DFT results

Within DFT-r2SCAN, the (010) NiSrF₄ surface in Cmc2₁ (21.5 Å slab) (remark: not the ground state) is found to have a total magnetic moment per atom of 0.3 μB per atom. Within DFT-r2SCAN, a film with its surfaces parallel to the (112̄0) planes of NiPtO₂ (approximately 7 Å thick, indexed in the ordered unit cell, with Co on the outermost Ni sites) (remark: doubtful) is found to have a WF of 4.6 eV. the (110) BiMnO₄ surface in I4₁/amd (7.7 Å slab) was studied in r2SCAN+rVV10, where its surface energy σ equals 0.7 J/m². BaCdOS in P63mc was studied in DFT-r2SCAN, where its V/N equals 24 Å³/atom. Within PET-OMat-S (machine-learned potential), Sc₃AsTe in P2₁/m is found to have a bulk modulus B of 70 GPa. Within EV93, Al₆PtRh₅ in C2/m is found to have an average DOS within approximately ±0.4 eV of the Fermi level of 0.338 states/eV per atom. When Hg3Y (P63/mmc) is measured, the volume is 22.56 Å³/atom (diffraction). Within DFT-r2SCAN, Hg₃Y in P6₃/mmc is found to have a V/N of 23 Å³/atom. Within DFT-r2SCAN, Mo₅Ti₃ in C2/m is found to have a separation of the closest pair of atoms of 2.663 Å.